- LiTbTe2 (P3m1): PBE V/N 32 Å3/atom
- BiCrO4 (I4_1/amd): r2SCAN V/N 14 Å3/atom
- α-TeO2 (P41212), no spin: r²SCAN+U V/N 15 Å3/atom [measured: TeO2 (P41212): volume 14.66 Å³/atom (diffraction)]
- CdS2O7 (P2_1/c): r2SCAN V/N 14 Å3/atom
- Cs5Cd2Tl10 (C2/m): r2SCAN V/N 40 Å3/atom
- AgMnF5 (C2/c): r2SCAN V/N 15 Å3/atom
- CaFeO2Cl (Cmcm): r²SCAN+U V/N 17 Å3/atom [measured: CaFeO2Cl (C2/m): volume 16.21 Å³/atom (diffraction)]
- TlLaO2 (R-3m): r²SCAN+rVV10 V/N 19 Å3/atom